DFT results

formula & symmetry & experimental value & method & remark & E$_{f}$ [eV per atom] \\
\hline
antiperovskite Ti$_{3}$InC & - & - & PET-OMat-S (machine-learned potential) & - & -0.6 \\
Al$_{3}$P$_{2}$As & Imm2 & - & PET-MAD-S 1.6 (machine-learned potential) & - & -0.7 \\
TiRhCuAl & P4mm & - & MACE-MPA-0 (machine-learned potential) & - & -0.6 \\
IrAgCu$_{2}$ & I-4m2 & - & AM05 & doubtful: it includes the strain energy of another functional's geometry & 0.3 \\
NiCoSi$_{2}$ & P4/mmm & - & PBE & - & -0.4 \\
YAuGe & P6$_{3}$mc & - & PBE & - & -0.9 \\
LaAl2As2 & P-3m1 & - & PBEsol & - & -0.6 \\
Sc$_{2}$GaN$_{3}$ & Immm & - & PET-OMat-S+D3(BJ) (machine-learned potential) & - & -1.4 \\
Ti2ZrC3 & I4/mmm & - & PBEsol & - & -0.8 \\
Cu3Au-type Pt$_{3}$Sc & - & formation enthalpy = -380 kJ/mol, or -0.98 eV/atom & PET-OMAD-S (machine-learned potential) & - & -1.1 \\
NbZrTi$_{2}$N$_{4}$ & P4/mmm & - & PBE & doubtful: it includes the strain energy of another functional's geometry & -1.5 \\
HfAu$_{2}$Zn & Fm-3m & - & PET-OMAD-S (machine-learned potential) & - & -0.5 \\
Hf$_{3}$ScN$_{4}$ & Pm-3m & - & SCAN & doubtful: it includes the strain energy of another functional's geometry & -2.1 \\
HfTi$_{2}$C$_{3}$ & I4/mmm & - & LDA & - & -0.9 \\
WMoGe$_{2}$Si$_{2}$ & P4/mmm & - & optB88-vdW & - & -0.1 \\
Ti$_{2}$CuAl & P4/mmm & - & r2SCAN & - & -0.3 \\
SiPt & Pmma & SiPt (Pnma): formation enthalpy = -120 kJ/mol (298.15 K) & PBE & - & -0.2 \\
TaCo2Al & P4/mmm & - & r2SCAN & - & -0.3 \\
Ti$_{2}$HfCN$_{2}$ & I4/mmm & - & LDA & - & -1.7 \\
Na$_{5}$Li$_{3}$Te$_{4}$ & P-43m & - & PET-OMAD-S (machine-learned potential) & - & -0.9 \\
ScAuGe & P6$_{3}$mc & - & SevenNet-0 (machine-learned potential) & - & -0.8 \\
potassium lanthanum sulfide & R-3m & - & LDA & - & -2.0 \\
InGa$_{2}$Sb$_{3}$ & I-4m2 & - & PBE & - & -0.1 \\
AlP$_{3}$N$_{4}$ & P-43m & - & PET-OMat-S (machine-learned potential) & - & 0.6 \\